formula, space group, case, measured, functional, result
Ta2B, I4/mcm, +1.5% biaxial strain in the (001) plane, unstrained Ta2B (I4/mcm): volume 13.56 Å³/atom (diffraction), DFT (r2SCAN), atomic volume 13.9 Å³ per atom
MnFe4Ni3, C2, -, -, hybrid DFT (HSE06), net magnetic moment μ 2.24 μB per atom
FePtF6, #148, -, -, MVS, net magnetic moment μ 0.50 μB per atom
Mg2Zn2SSe3, #160, in the Cd2Zn2SSe3 lattice, -, DFT-PBEsol, electron band mass 0.15 m_e
Ti8Al4CN3, #164, -, -, DFT (r2SCAN), N(E) within ~0.4 eV of E_F 0.418 states/eV per atom
Pd2CoNi4, #44, -, -, MACE-MPA-0 (machine-learned potential), formation energy from the elements 0.04 eV atom⁻¹
CsRbAgAs, #11, -, -, DFT (r2SCAN), formation energy from the elements -0.48 eV atom⁻¹
Pt6Se, #166, -, -, GFN1-xTB (tight binding), atomic volume 17.2 Å³ per atom